Calculated properties

## Ti3GeO8 [P2, no. 3]
DFT-PBEsol results
density: 4.793 g/cm³
mean distance to the nearest neighbour: 1.881 Å
lattice constant a: 4.503 Å
lattice constant b: 5.446 Å
lattice constant c: 4.863 Å
β of the conventional cell: 90.38 °

## BaAlSi [P-6m2], Ga substituting for Si, 25% Ga
WC results
density of states within about 0.4 eV of the Fermi level: 0.545 states/eV per atom

## ScAg, (110) film, about 12 Å thick, with Mg for the outermost Sc
DFT-PBE results
work function: 3.7 eV

## Fe2CoO3(0 0 1) surface [I4/mmm, no. 139], t_film = 19.0 Å
DFT-PBEsol results
largest spin moment on one atom: 3.677 μB

## Cd2HgSTe2(0 1 0) surface [Imm2, no. 44], t_film = 6.7 Å
DFT (r2SCAN) results
calculated band gap: 1.0 eV

## Ru2GeSi [P21]
DFT-PBE results
energy of formation: -0.4 eV/atom

## collapsed tetragonal Ca122, neutral point defect V_Ca, supercell size: 25 atoms, reference: pure elements
MACE-MPA-0 (machine-learned potential) results
defect formation energy: 2.7 eV

## ZrTiSi2(1 1 0) surface [Pmn21, no. 31], t_film = 9.7 Å
DFT-PBEsol results
mean distance to the nearest neighbour: 2.503 Å
distance between the film's outermost nuclei: 9.311 Å
shortest distance between two atoms: 2.399 Å

## CoZnO3 [R-3]
DFT-PBE results
calculated widest gap near the Fermi level: 0.564 eV
calculated gap between filled and empty levels: 0.000 eV

## InGaS3 [R3c, no. 161]
SevenNet-l3i5+D3(BJ) (machine-learned potential) results
lowest optical phonon at the zone centre (negative if imaginary): 49.76 cm⁻¹

## θ-alumina(0 0 1) surface, t_film = 16.4 Å
DFT-PBEsol results
surface energy: 1.7 J/m2
experimental value: Al2O3 (phase not stated): mean surface energy = 0.905 J/m² (face)

## AgInTe2 [I-42d], (110) surface, 6.8 Å film
WC results
remark: doubtful: it includes the strain energy of another functional's geometry
surface energy: 0.3 J/m2

## Hf4C3N [Pm-3m, no. 221]
CHGNet 0.3.0 (machine-learned potential) results
volume: 12 Å³/atom

## TaWO4, (100) film, about 10 Å thick ({110} on the underlying tetragonal axes)
DFT-PBEsol results
lattice constant a: 2.760 Å
lattice constant b: 7.047 Å
mean distance to the nearest neighbour: 1.969 Å
height between the outermost atoms: 9.807 Å

## stolzite (lead tungstate), point defect Cl_O, 1/16 substitution
r²SCAN+rVV10 results
net spin moment of the cell: 1 μB
largest spin moment on one atom: 0.311 μB

## rock-salt SnAs [Fm-3m], neutral As-on-Sn antisite, 32-atom cell
PBE+D3(BJ) results
density of states within about 0.4 eV of the Fermi level: 0.361 states/eV per atom

## tricobalt boride [Pnma, no. 62]
DFT-PBEsol results
density of states within about 0.4 eV of the Fermi level: 1.052 states/eV per atom
spin polarisation near the Fermi level: -54.88 %
largest spin moment on one atom: 1.188 μB
experimental value: ordered moment = 1.116 μB (for Co, saturation magnetization)

## NaTl-type LiCd [Fd-3m], (111) surface, 11.6 Å film
DFT-PBEsol results
work function: 3.1 eV

## MgZnO2 [C2/m, no. 12], neutral point defect V_O (next to 4 Mg and 2 Zn), supercell size: 24 atoms, reference: pure elements
DFT-PBEsol results
defect formation energy: 5.6 eV

## Sc2AlN3 [I4/mmm], (110) surface, 8.8 Å film
DFT (LDA) results
remark: doubtful: it includes the strain energy of another functional's geometry
surface energy: 1.4 J/m2

## Cs4Br3Cl [Im-3m, no. 229]
DFT-PBEsol results
longitudinal speed of sound in a polycrystal: 2.550 km/s
transverse speed of sound in a polycrystal: 1.470 km/s
elastic Debye temperature: 145.6 K

## Mn2Fe2Pt5Ni7 [P2, no. 3]
DFT (r2SCAN) results
density of states within about 0.4 eV of the Fermi level: 0.541 states/eV per atom
spin polarisation near the Fermi level: -37.01 %
largest spin moment on one atom: 3.814 μB
energy of mixing from Fe4Pt5Ni7 and Mn4Pt5Ni7 in the Cmm2 structure: -10.09 meV/atom

## LiIn3 [Pm-3m, no. 221]
AM05 results
remark: doubtful
density of states within about 0.4 eV of the Fermi level: 0.361 states/eV per atom

## InGa2Al3N6 [P3m1]
DFT-PBE results
lattice constant a: 3.224 Å
lattice constant c: 15.82 Å

## Ge2Si3 [Imm2, no. 44]
r²SCAN+rVV10 results
calculated widest gap near the Fermi level: 0.549 eV
calculated gap between filled and empty levels: 0.549 eV

## TiZnTe4 [P2/m, no. 10]
DFT (LDA) results
density of states within about 0.2 eV of the Fermi level: 0.426 states/eV per atom

## BaSrHfTiO6 [Pmm2, no. 25]
DFT (r2SCAN) results
shear modulus (Hill average): 96.80 GPa
Young's modulus (Hill average): 240.5 GPa
highest zone-centre vibration of the computed cell: 793.5 cm⁻¹
Poisson's ratio (Hill average): 0.242
longitudinal speed of sound in a polycrystal: 6.481 km/s
transverse speed of sound in a polycrystal: 3.781 km/s

## A7 antimony, neutral point defect N_i, 32 atoms/cell
DFT-PBE results
largest shift of a host atom: 0.743 Å

## SnPt2Se6 [R-3], neutral Se-on-Sn antisite, 36-atom cell
PBE+D3(BJ) results
mean outward shift of the defect site's first shell of neighbours: -0.043 Å
largest shift of a host atom: 0.048 Å

## Al5PAs4(1 0 0) surface [Imm2, no. 44], t_film = 4.0 Å
HSE06+D3(BJ) results
electron affinity: 3.5 eV

## MgAg3 [Cmmm, no. 65], point defect In_Mg, 1/8 substitution
DFT-PBE results
density of states within about 0.4 eV of the Fermi level: 0.282 states/eV per atom

## GeSi3 [Cm]
DFT (r2SCAN) results
volume: 22 Å³/atom